Task: estimate the WC result for the neutral Sb vacancy (VSb) in a sheet of BiSbSe3 (35-atom cell).
Answer: work function Φ 5.70 eV

Q: What does PBE+D3(BJ) give for the neutral Cd vacancy (VCd) (site 1 of 3) in Cd5ZnO6 [P-3m1, trigonal] (36-atom cell, from the pure elements) (remark: doubtful: it includes the strain energy of another functional's geometry)?
A: The defect formation enthalpy ΔH_f is 4.13 eV.

Task: estimate the optB86b-vdW result for a (100)-oriented surface of Ag3Cd [Pnnm, orthorhombic] (10.0 Å film).
Answer: density of states N(E) averaged over approximately E_F ± 0.2 eV 0.387 states/eV per atom

Task: estimate the EAM (force field) result for a (100)-oriented surface of CoNiAl2 [I4/mmm, tetragonal] (8.1 Å film).
Answer: γ_surf 2.37 J m⁻²

Task: estimate the r²SCAN result for Mg2Co3Ni3C2 [P-4m2].
Answer: density of states N(E) averaged over approximately E_F ± 0.4 eV 0.672 states/eV per atom

Q: What does LDA give for As incorporated on the Se sublattice (AsSe) in a sheet of SiSSe (1 in 12) (remark: doubtful)?
A: The substitution energy E_sub is 1.79 eV.

Task: estimate the PBE result for O incorporated on the N sublattice (ON) (site 4 of 4) in Ta3Nb3C2N4 [Pm, monoclinic] (25% O).
Answer: density of states N(E) averaged over approximately E_F ± 0.4 eV 0.139 states/eV per atom

Q: What does PBE give for a neutral Sb vacancy (VSb) in rhombohedral Sb (32-atom cell, from the pure elements)?
A: The defect formation enthalpy ΔH_f is 1.41 eV.
In experiments on Sb (rhombohedral, R-3m), the vacancy formation energy is 1.4 eV.

Q: What does WC give for a (100)-oriented surface of HfSiTe [P4/nmm, tetragonal] (3.7 Å film)?
A: The density of states N(E) averaged over approximately E_F ± 0.2 eV is 0.847 states/eV per atom.

Q: What does r²SCAN give for a (111)-oriented surface of fcc Ru (10.9 Å film)?
A: The density of states N(E) averaged over approximately E_F ± 0.2 eV is 1.209 states/eV per atom.

Q: What does PBEsol give for FeB4 [Pnnm, orthorhombic]?
A: The a is 4.464 Å, the lattice parameter b is 5.261 Å, the lattice parameter c is 2.991 Å, the mass density is 4.684 g/cc, the mean nearest-neighbour (NN) spacing is 1.757 Å and the avg. distance from Fe to its 12 NNs is 2.126 Å.
Measurements on FeB4 (Pnnm) find a = 4.579, b = 5.298, c = 2.999 Å (diffraction, on the paper's own axes).

Task: estimate the PBEsol result for a (100)-oriented surface of SiC [Ama2, orthorhombic] (5.7 Å film).
Answer: mean nearest-neighbour (NN) spacing 1.694 Å, film thickness measured between the outermost atomic centers 6.128 Å and shortest interatomic distance d_min 1.410 Å